First-principles data

According to DFT-PBE, rhombohedral yttrium scandium aluminum nitride YSc2Al2N5 [R3m] has a calculated electronic band gap of 0.3 eV. At the DFT-PBE level, monoclinic In4PAs2Sb [Pm] (uniaxial strain ε = -2% along [010]) shows a calculated electronic band gap of 0.0 eV. According to DFT-PBEsol, a 2D sheet of chromium tantalum selenide CrTaSe4 (uniaxial strain of +1.6% parallel to the shortest primitive vector) has a calculated electronic band gap of 0.0 eV. According to r2SCAN+D3(BJ), orthorhombic gold bismuth fluoride AuBiF4 [Cmmm] has a calculated electronic band gap of 0.7 eV. According to DFT-r2SCAN, tetragonal lead barium zirconium oxide PbBaZr2O6 [P4/mmm] (uniaxial strain ε = -2% along [100]) has a calculated electronic band gap of 3.7 eV. At the DFT-PBEsol level, rhombohedral Ga5PAs4 [R3m] (+1.5% biaxial (0001) strain at constant perpendicular cell length) shows a calculated electronic band gap of 0.4 eV. Measurements on unstrained Ga5PAs4 (alloy, F-43m) find a band gap of 1.62 eV (300 K). At the DFT-PBE level, CuTlF4 [R-3m] shows a calculated electronic band gap of 0.0 eV. According to GW (G₀W₀@PBEsol), zinc-blende PbSe has a calculated electronic band gap of 1.0 eV. Experiment gives PbSe (phase not stated) a band gap of 0.27 eV (bulk). According to RPBE, hexagonal Co-Rh-Al compound CoRhAl6 [P-6m2] has a calculated electronic band gap of 0.0 eV. At the TPSS level, BiSbO4 [P-4m2] shows a calculated electronic band gap of 0.0 eV. At the DFT-PBE level, a 2D sheet of cadmium zinc chloride CdZnCl4 shows a calculated electronic band gap of 4.0 eV. According to WC, α-TiNBr [Pmmn] has a calculated electronic band gap of 0.5 eV. At the WC level, orthorhombic titanium vanadium silicide Ti3VSi4 [Pmmm] (-1.5% biaxial strain parallel to (010)) shows a calculated electronic band gap of 0.0 eV. At the revTPSS level, rhombohedral lanthanum bismuth ruthenium oxide LaBiRu2O6 [R3] shows a calculated electronic band gap of 0.0 eV. At the DFT (LDA) level, trigonal scandium aluminum nitride ScAlN2 [P-3m1] (+0.75% biaxial strain parallel to (0001)) shows a calculated electronic band gap of 0.2 eV. According to PBE0, the gallium phosphide GaP has a calculated electronic band gap of 3.0 eV. Experimentally, it has a band gap of 2.26 eV (300 K). At the PBE+D3 level, monoclinic In3Al2GaP3As3 [Cm] (uniaxial strain ε = -3% along [001]) shows a calculated electronic band gap of 1.0 eV. At the optB88-vdW level, rock-salt CaO [Fm-3m] shows a calculated electronic band gap of 3.7 eV. When it is measured, the band gap is 7.0 eV. At the GW (G₀W₀@PBE) level, GaY2N3 [P3m1] shows a calculated electronic band gap of 1.7 eV. At the rSCAN level, orthorhombic perovskite BaTiO3 shows a calculated electronic band gap of 2.8 eV. In the lab, BaTiO3 (perovskite) shows a band gap of 3.2 eV (approximate, undoped). At the PBE0 level, trigonal Ge5Si [P3m1] shows a calculated electronic band gap of 1.3 eV. According to SCAN, tetragonal indium gallium selenide In3GaSe4 [I422] (under 0.5 GPa) has a calculated electronic band gap of 0.3 eV. At the HSE06@PBE level, tetragonal CaMgNH [I-4m2] shows a calculated electronic band gap of 2.6 eV. At the HSE06@PBE level, monoclinic indium gallium aluminum phosphide InGa2AlP4 [Pm] (+1.5% biaxial strain parallel to (010)) shows a calculated electronic band gap of 1.6 eV. At the PBE0 level, chalcopyrite CuGaSe2 [I-42d] (+3% uniaxial strain along [110]) shows a calculated electronic band gap of 1.9 eV. Experiment gives unstrained CuGaSe2 (chalcopyrite, I-42d) a band gap of 1.7 eV (298 K). According to PBE+D3(BJ), trigonal Ga4TeSe2S [P3m1] (ordered, space group P3m1, 12% unlike pairs) has a calculated electronic band gap of 0.4 eV. According to PBE0@PBE, tetragonal lead aluminum tantalum oxide Pb2AlTaO6 [P4/mmm] (+4.5% [001]/[110] shear strain) has a calculated electronic band gap of 3.5 eV. According to DFT-PBEsol, Mo3AlC2 [P63/mmc] (+2.4% biaxial strain in the (0001) plane) has a calculated electronic band gap of 0.0 eV. According to DFT-r2SCAN, tetragonal lanthanum yttrium scandium oxide LaYSc2O6 [I-42m] has a calculated electronic band gap of 3.8 eV. At the DFT-PBEsol level, CeO2 [P42/mnm] shows a calculated electronic band gap of 2.1 eV. In the lab, CeO2 (fluorite, Fm-3m) shows a band gap of 3.2 eV (single crystal, UV-visible absorption). At the HSE06@PBE level, tetragonal tantalum oxide Ta2O5 [I4/mmm] (under 2.5 GPa) shows a calculated electronic band gap of 3.5 eV. In experiments on Ta2O5 (phase not stated) at ambient pressure, the band gap is 3.9 eV. According to DFT-HSE06, monoclinic hafnium zirconium titanium oxide HfZrTi2O8 [Pm] has a calculated electronic band gap of 4.5 eV.